Simulation summary

## Na4ZnP2 [R-3m]
HSE06 results
theoretical Eg^dir: 1.751 eV

## RhTeBr [P3m1]
DD-RSH-CAM results
theoretical Eg^dir: 2.133 eV

## Na3Ba3Sb2Bi [P-62m, No. 189]
r2SCAN results
theoretical Eg^dir: 1.127 eV

## La2Y3LuO9 [P3m1, No. 156], (10-10)-plane biaxial strain: +1.6%
optPBE-vdW results
theoretical Eg^dir: 4.113 eV

## NaICl2 [P63/mmc, No. 194]
SOGGA11 results
theoretical Eg^dir: 2.119 eV

## FrNa2LiCu2P2 [C2/m, No. 12], at 4 gigapascals
B3PW91 results
remark: doubtful
theoretical Eg^dir: 1.435 eV
median optical excitation energy: 4.412 eV

## C6H10Cl4N4Sn [P-1, No. 2], at 4 gigapascals
HSE06+D3 results
theoretical Eg^dir: 2.262 eV

## orthorhombic tridymite (SiO2) [C2221, No. 20], [100] axis strained uniaxially by +1%
HSEsol results
theoretical Eg^dir: 7.351 eV
experiment: unstrained SiO2 (P42/mnm): optical gap = 8.75 eV (single crystal, 290 K, optical absorption threshold)

## ordered Ga0.5Al0.5P0.25As0.75 [P3m1, No. 156], [0001] axis strained uniaxially by +2%
r2SCAN results
theoretical Eg^dir: 1.496 eV

## ordered Si0.125Ge0.875 [P-4m2, No. 115], [001] axis strained uniaxially by +1.5%
M06 results
theoretical Eg^dir: 1.190 eV

## Bi3InS6 [R3m, No. 160], at 1 gigapascals
HSE06+D3 results
theoretical Eg^dir: 1.461 eV

## YGaB2O6 [R-3, No. 148]
mBJ results
theoretical Eg^dir: 7.118 eV

## 87R-SiC [R3m], +1.5% uniaxial strain along [1-100]
PBEsol+D3(BJ) results
theoretical Eg^dir: 2.934 eV
experiment: unstrained SiC (cubic, F-43m): smallest direct gap = 6.0 eV (300 K)

## CdSiO3 [R-3, No. 148]
QSGW results
theoretical Eg^dir: 5.604 eV
experiment: CdSiO3 (P21/c): band gap = 5.1 eV (powder, 10 K, synchrotron UV-VUV luminescence excitation edge)

## Bi4As2Se3 [P-3m1], +1.5% uniaxial strain along [1-100]
r²SCANh results
theoretical Eg^dir: 0.889 eV

## ordered In0.6Al0.4P0.2Sb0.8 [Cm, No. 8], applied [010]–[001] shear of +3%
HSE06 results
theoretical Eg^dir: 0.809 eV
elastic strain energy: 2.207 meV per atom
tangential stress: 0.776 GPa

## CaLi4As2 [C2/m, No. 12], at the lattice parameters of CaLi4P2
LMBJ results
theoretical Eg^dir: 2.464 eV

## ordered BeZnTe0.5S1.5 [Cm, No. 8]
GLLB-SC results
theoretical Eg^dir: 2.496 eV

## C10H10Fe [P21/c], at 2 GPa
r2SCAN results
theoretical Eg^dir: 3.089 eV

## C10H8I2N2Ni [C2/c, No. 15], at the lattice parameters of C10H8I2N2Pt
HISS+SOC results
theoretical Eg^dir: 2.487 eV
hole effective mass (harmonic mean over directions): 2.504 m_0

## MgMoN2 [P63/mmc, No. 194], uniaxial [11-20] strain of +1%, laterally clamped
PBEsol0 results
theoretical Eg^dir: 3.095 eV

## ordered CdSe0.125Te0.875 [Pmm2, No. 25]
LDA results
theoretical Eg^dir: 0.299 eV

## LiCd2GaS4 [I-4, No. 82], (001)-plane biaxial strain: +3%
r2SCAN results
theoretical Eg^dir: 2.202 eV

## C16H30Si2 [P-1], at 2 GPa
LDA results
theoretical Eg^dir: 3.580 eV